Crystal	Space group	System	experimental value	Theory	Volume [Å³ per atom]
alpha-BiBO	C2	-	volume 11.13 Å³/atom (diffraction)	r²SCAN	12.6
Cs₃KSiS₄	P2₁	spin-unpolarized	-	PBE	37.1
NaCuF₄	P2₁/c	-	-	PBE	14.1
TiCrC₂	P6₃/mmc	-	-	r²SCAN	9.1
AlSbTeSe₂	Pnma	-	-	r2SCAN+rVV10	26.4
NaAu₂Sn₂	I4/mmm	-	-	r²SCAN	25.1
PdTl₂Pb	I4/mcm	-	-	r2SCAN+rVV10	24.9
potassium magnesium chloride (KMgCl₃)	Pnma	-	-	r2SCAN+rVV10	23.6